Task: estimate the HSE06 hybrid DFT result for pseudobrookite Fe2TiO5.
Answer: largest local moment 3.94 μ_B, net magnetization 0.00 T and energy gain of the FM state over the most stable alternative spin configuration -104 meV per magnetic atom

Task: estimate the r2SCAN+U result for Sr4CaMg4Co3(PO4)8 (P1) (remark: the magnetic order is undecided).
Answer: largest local moment 2.62 μ_B, net magnetization 0.06 T and energy gain of the FM state over the most stable alternative spin configuration -1 meV per magnetic atom

Q: What does r2SCAN meta-GGA give for Sr2CuFeO3S (#129)?
A: The largest local moment is 3.61 μ_B, the net magnetization is 0.00 T and the energy gain of the FM state over the most stable alternative spin configuration is -260 meV per magnetic atom.
Measurements on Sr2CuFeO3S (P4/nmm) find an ordered moment of 3.42 μB (for Fe, 1.5 K, neutron powder diffraction).

Q: What does r2SCAN meta-GGA give for CrNi12Zn3 (#123)?
A: The largest local moment is 2.33 μ_B, the net magnetization is 0.17 T, the abs((N_↑ − N_↓)/(N_↑ + N_↓)) at EF is 72 % and the energy gain of the FM state over the most stable alternative spin configuration is 7 meV per magnetic atom.

Task: estimate the r2SCAN+rVV10 result for Na2AgGdBr6 (#5) (remark: the magnetic order is undecided).
Answer: largest local moment 6.97 μ_B, net magnetization 0.28 T and energy gain of the FM state over the most stable alternative spin configuration 0.0 meV per magnetic atom

Task: estimate the r2SCAN meta-GGA result for MnZnSb (#11).
Answer: largest local moment 3.66 μ_B, net magnetization 0.00 T, abs((N_↑ − N_↓)/(N_↑ + N_↓)) at EF 0.00 % and energy gain of the FM state over the most stable alternative spin configuration -20 meV per magnetic atom

Q: What does r2SCAN meta-GGA give for Ca12RuV7O32 (#1) (remark: the magnetic order is undecided)?
A: The largest local moment is 0.46 μ_B, the net magnetization is 0.02 T and the energy gain of the FM state over the most stable alternative spin configuration is 0.0 meV per magnetic atom.

Task: estimate the r2SCAN meta-GGA result for MoTe7S8O32 (P1) (remark: the magnetic order is undecided).
Answer: largest local moment 0.98 μ_B, net magnetization 0.03 T and energy gain of the FM state over the most stable alternative spin configuration 0.0 meV per magnetic atom

Q: What does r2SCAN+U give for ZnNi4O5 (#12)?
A: The largest local moment is 1.67 μ_B, the net magnetization is 0.00 T and the energy gain of the FM state over the most stable alternative spin configuration is -81 meV per magnetic atom.

Task: estimate the r2SCAN meta-GGA result for CrFe11Si4 (#166).
Answer: largest local moment 2.70 μ_B, net magnetization 0.00 T and abs((N_↑ − N_↓)/(N_↑ + N_↓)) at EF 0.00 %

Q: What does r2SCAN meta-GGA give for VPd15B8 (#8)?
A: The largest local moment is 1.78 μ_B, the net magnetization is 0.10 T, the abs((N_↑ − N_↓)/(N_↑ + N_↓)) at EF is 8 % and the energy gain of the FM state over the most stable alternative spin configuration is 11 meV per magnetic atom.

Q: What does r2SCAN meta-GGA give for Ta4Fe3 (#191)?
A: The largest local moment is 2.09 μ_B, the net magnetization is 0.54 T, the abs((N_↑ − N_↓)/(N_↑ + N_↓)) at EF is 23 % and the energy gain of the FM state over the most stable alternative spin configuration is 11 meV per magnetic atom.